Simulation summary

| Crystal | Symmetry | Case | observed | Functional | Remark | Result |
|---|---|---|---|---|---|---|
| ScBSb2 | Pmma | - | - | r²SCAN+rVV10 | doubtful: it includes the strain energy of another functional's geometry | formation energy 0.2 eV per atom |
| Zn3CdSTe3 | Pm | ε_biax = +2% in the (001) plane, all other strains zero | - | PBE | - | mean in-plane stress, positive in tension 1.826 GPa |
| AlGaO3 | R3c | - | - | GLLB-SC | - | mean electron effective mass 0.37 electron masses |
| LaSiGeTaO8 | I-4m2 | - | - | r²SCAN | - | volume 12 Å³ per atom |
| β-Si3N4 | P63/m | external pressure of 4 GPa | Si3N4 (β, P63/m) at ambient pressure: a = 7.586, c = 2.902 Å, density 3.196 g/cm³ (powder, X-ray density, X-ray diffraction) | PBE | - | lattice constant a 7.617 Å; lattice constant c 2.910 Å; density 3.186 g/cm³; mean distance to the nearest neighbour 1.735 Å; shortest distance from N to its first shell of neighbours 1.733 Å; longest distance from N to its first shell of neighbours 1.739 Å |
| In3GaSc2N6 | Cm | - | - | PBEsol | - | volume 12 Å³ per atom |
| Ge3Si | P3m1 | -1% [0001] uniaxial strain | - | GFN1-xTB (tight binding) | doubtful: the gap is so narrow that the bands may be crossed or inverted | calculated band gap 0.1 eV |
| Zn3Mg2O5 | I-4m2 | external pressure of 6 GPa | - | rigid-ion Morse (force field) | - | volume 11 Å³ per atom |
| InPdLaO4 | I4mm | - | - | r²SCAN | doubtful: it includes the strain energy of another functional's geometry | formation energy -2.0 eV per atom |
| Cs4Sb3Br3 | Cm | - | - | PBEsol | - | density 4.219 g/cm³; mean distance to the nearest neighbour 3.243 Å; lattice constant a 10.11 Å; lattice constant b 8.964 Å; lattice constant c 10.71 Å; β of the conventional cell 112.8 ° |
| WGeSi | I4mm | ε_biax = +3% in the (001) plane, all other strains zero | - | PBEsol | - | density of states within about 0.2 eV of the Fermi level 0.157 states/eV per atom; mean Fermi velocity 4.575 10⁵ m/s; energy relative to the unstrained cell 38.09 meV/atom; mean in-plane stress, positive in tension 13.43 GPa |
| Ti2CaGeO6 | Fm-3m | external pressure of 3 GPa | - | PBEsol | - | lowest optical phonon at the zone centre (negative if imaginary) -237.2 cm⁻¹ |
| chalcopyrite ZnSiAs2 | I-42d | (100)-plane biaxial strain: -1% | - | PBEsol | doubtful | static dielectric constant 14 |
| TiNb2Ta2C5 | Cm | - | - | PBE | - | density of states within about 0.2 eV of the Fermi level 0.310 states/eV per atom |
| Zr2ScKO6 | Pmm2 | - | - | PBE+U | doubtful | hole mass (harmonic mean over directions) 2.250 m_e |
| GaInPAs | Cm | +0.75% [010] uniaxial strain | - | PET-OMAD-S (machine-learned potential) | - | volume 24 Å³ per atom |
| ZnMg5O6 | C2/m | - | - | PBE+D3(BJ) | - | calculated band gap 3.4 eV |
| NiPdPt2Si4 | Pm | - | - | PET-OMat-S (machine-learned potential) | - | volume 14 Å³ per atom |
| NbS2 | R-3m | - | - | PBE+D3(BJ) | - | volume 19 Å³ per atom |
| MnS | P63/mmc | - | MnS (F-43m): volume 21.95 Å³/atom (diffraction) | PET-OMat-S (machine-learned potential) | - | volume 15 Å³ per atom |
| Al4GaAs5 | R3m | +2.4% [0001] uniaxial strain | - | r²SCANh | - | calculated band gap 2.1 eV |
| Al8Cu4AgIr3 | Cm | - | - | PET-OMAD-S (machine-learned potential) | - | lowest optical phonon at the zone centre (negative if imaginary) 41.60 cm⁻¹ |
| Al2KRbCl8 | Cmmm | - | - | rVV10 | - | mean electron effective mass 0.46 electron masses |
| Au4SSe | Amm2 | - | - | HSE03 | - | calculated band gap 0.9 eV |
| FeY3As3 | Cmce | - | - | PBE | - | volume 23 Å³ per atom |
| Ni2GeSi | Pmm2 | - | - | MACE-MPA-0 (machine-learned potential) | doubtful | volume 12 Å³ per atom |
| Sr3PbTi2O9 | P4/mmm | - | - | PBE0 | - | calculated band gap 2.5 eV |
| ZnMg2O3 | C2/m | (001)-plane biaxial strain: +1.5% | - | PBE | - | mean electron effective mass 0.28 electron masses |
| SiGe5P8 | Pm | - | - | PBE | - | volume 23 Å³ per atom |
| Mg4Ag3Au | Im-3m | -2.25% biaxial strain in the (001) plane | - | PBEsol | - | calculated band gap 0.0 eV |
| rock-salt HfN | - | - | bulk modulus 260 GPa | PW91 | - | bulk modulus 274 GPa |
| Cd3CTe | Pmmm | external pressure of 2 GPa | - | PBEsol+SOC | - | density of states within about 0.2 eV of the Fermi level 0.235 states/eV per atom |